Calculated properties

Crystal & Symmetry & System & Method & Remark & Result & observed \\
\hline
B5Al3PSb7 & Pmm2, No. 25 & -2.4% uniaxial strain along [100] & HSE06 & - & density of electronic states g(E) within roughly 0.4 eV on either side of the Fermi level 0.048 states/eV per atom & - \\
ZrNb3Se8 & R-3m & - & GFN1-xTB (tight binding) & doubtful: it relaxed to a cell whose proportions differ from the given one's by over 8% & density of electronic states g(E) within roughly 0.4 eV on either side of the Fermi level 1.067 states/eV per atom & - \\
InAl5N5Sb & P3m1 & - & rev-vdW-DF2 & - & density of electronic states g(E) within roughly 0.4 eV on either side of the Fermi level 0.096 states/eV per atom & - \\
Zr4Ta2SiC4 & C2/m, No. 12 & at 2 GPa & v2-sregTM & - & density of electronic states g(E) within roughly 0.4 eV on either side of the Fermi level 0.328 states/eV per atom & - \\
L10 FePd & P4/mmm & spins parallel & SCAN+rVV10 & - & density of electronic states g(E) within roughly 0.4 eV on either side of the Fermi level 0.621 states/eV per atom; degree of spin polarisation around EF -61.70 %; max. atomic spin moment ms 3.208 μ_B & FePd (P4/mmm): ordered moment 3.01 μB (for Fe, extrapolated from room temperature to 0 K, by neutron diffraction) \\
CaCdCu4O6 & Pmm2 & on the lattice of SrCaCu4O6 & GGA-PBEsol & - & density of electronic states g(E) within roughly 0.4 eV on either side of the Fermi level 0.314 states/eV per atom & - \\
Mn2FeCo4Ni5 & Pmm2, No. 25 & +3% biaxial strain in the (001) plane & r²SCAN & - & density of electronic states g(E) within roughly 0.4 eV on either side of the Fermi level 0.793 states/eV per atom; degree of spin polarisation around EF -50.33 %; max. atomic spin moment ms 3.473 μ_B & - \\
HfZrSn2Se8 & P-1, No. 2 & - & r2SCAN+D3(BJ) & doubtful: the average over energy may be far from the value at the Fermi level itself, and can even change the other way & density of electronic states g(E) within roughly 0.4 eV on either side of the Fermi level 0.236 states/eV per atom & - \\
Ga8Si3GeO4 & C2, No. 5 & +3% biaxial strain in the (100) plane & optPBE-vdW & - & density of electronic states g(E) within roughly 0.4 eV on either side of the Fermi level 0.105 states/eV per atom & - \\
RuIrNi2Cu8 & I4/mmm, No. 139 & - & LDA & - & density of electronic states g(E) within roughly 0.4 eV on either side of the Fermi level 0.854 states/eV per atom & - \\
Ga6AlN3Sb4 & R3m, No. 160 & - & SCAN+rVV10 & - & density of electronic states g(E) within roughly 0.4 eV on either side of the Fermi level 0.201 states/eV per atom & - \\
Zr8Rh2FeNi & P4212, No. 90 & -1.5% biaxial strain in the (001) plane & SG4 & - & density of electronic states g(E) within roughly 0.4 eV on either side of the Fermi level 1.139 states/eV per atom & - \\
Ti5Cu6Al & Immm & -0.8% biaxial strain in the (010) plane & r²SCAN & - & density of electronic states g(E) within roughly 0.4 eV on either side of the Fermi level 0.663 states/eV per atom; degree of spin polarisation around EF 17.66 %; max. atomic spin moment ms 0.965 μ_B; E_strained − E_unstrained 0.771 meV atom⁻¹; mean in-plane stress (negative in compression) -1.126 GPa & - \\
Li2MgY3S6 & C2/m & - & r2SCAN+SOC & - & density of electronic states g(E) within roughly 0.4 eV on either side of the Fermi level 0.228 states/eV per atom & - \\
TaW3S5Se3 & Cm, No. 8 & +1% biaxial strain in the (100) plane & rev-vdW-DF2 & - & density of electronic states g(E) within roughly 0.4 eV on either side of the Fermi level 0.275 states/eV per atom; E_strained − E_unstrained 2.808 meV atom⁻¹; mean in-plane stress (negative in compression) 2.414 GPa & - \\
ZrMn2Zn3 & P4/mmm, No. 123 & -1% biaxial strain in the (001) plane & GGA-PBEsol & - & density of electronic states g(E) within roughly 0.4 eV on either side of the Fermi level 0.667 states/eV per atom; max. atomic spin moment ms 3.237 μ_B; E_strained − E_unstrained 0.486 meV atom⁻¹; mean in-plane stress (negative in compression) -0.700 GPa & - \\